Simulation summary

tetragonal AgSbTeSe (I-4m2) by PBEsol -> volume 24.9 Å³ per atom
orthorhombic FeCo2Ni (Pmm2) by EAM (force field) -> volume 11.2 Å³ per atom
monoclinic Sn2GeSSe5 (Cm) by r2SCAN+D3(BJ) -> volume 24.7 Å³ per atom
2H-silicon carbide by SevenNet-l3i5 (machine-learned potential) -> volume 10.5 Å³ per atom; vs experiment: volume = 10.34 Å³/atom (diffraction)
monoclinic Lu2Si2O7 (lutetium pyrosilicate) (C2/m) by SevenNet-l3i5 (machine-learned potential) -> volume 12.7 Å³ per atom; vs experiment: volume = 12.51 Å³/atom (293 K, diffraction)
triclinic Al2Ga4P3As3 (P1) by r2SCAN -> volume 21.5 Å³ per atom
NiPt (R-3m) by LDA -> volume 12.7 Å³ per atom
monoclinic Pb6S3SeTe2 (P2/m) by PBE -> volume 30.4 Å³ per atom
1T-vanadium disulfide (P-3m1) by r2SCAN+D3(BJ) -> volume 16.8 Å³ per atom
trigonal Ga4TeSeS2 (P3m1) by optB88-vdW -> volume 25.1 Å³ per atom
rhombohedral C (carbon) (R-3m) by LDA -> volume 8.9 Å³ per atom; vs experiment: C (Fd-3m): volume = 5.67 Å³/atom (diffraction)
CrNi3 (P-6m2) by SevenNet-l3i5 (machine-learned potential) -> volume 11.0 Å³ per atom
Zn4SSeTe2 (Cm) by PBEsol -> volume 24.3 Å³ per atom
chalcopyrite copper aluminum disulfide (I-42d) by PBE -> volume 18.9 Å³ per atom; vs experiment: volume = 18.38 Å³/atom (diffraction)
monoclinic CaBAs (C2/m) by r2SCAN -> volume 21.5 Å³ per atom
orthorhombic Hf2TiN3 (Immm) by PBEsol -> volume 10.7 Å³ per atom
V3B4 (Immm) by PBEsol -> volume 8.4 Å³ per atom; vs experiment: volume = 8.62 Å³/atom (295 K, diffraction)
monoclinic TaVO5 (P2/m) by PET-OMAD-S (machine-learned potential) -> volume 15.9 Å³ per atom; vs experiment: TaVO5 (Pnma): volume = 16.19 Å³/atom (diffraction)
BaHfO2 (R3m) by LDA -> volume 18.9 Å³ per atom
orthorhombic TiTaAl4 (Amm2) by SevenNet-l3i5 (machine-learned potential) -> volume 16.1 Å³ per atom
trigonal In2AlP3 (P3m1) by PBE -> volume 24.4 Å³ per atom
La2InGaO6 (R-3) by revPBE -> volume 13.7 Å³ per atom
orthorhombic ZrTi3O8 (Immm) by GFN1-xTB (tight binding) -> volume 9.8 Å³ per atom
orthorhombic MgSiSb2 (Pna21) by PBE+D3(BJ) -> volume 30.3 Å³ per atom